{"formula": "Al2O3", "sg": "R-3m", "observed": "Al2O3 (R-3c): volume 8.50 Å³/atom (diffraction)", "xc": "DFT (PBE)", "remark": "doubtful", "cell volume per atom [Å^3/atom]": 24.7}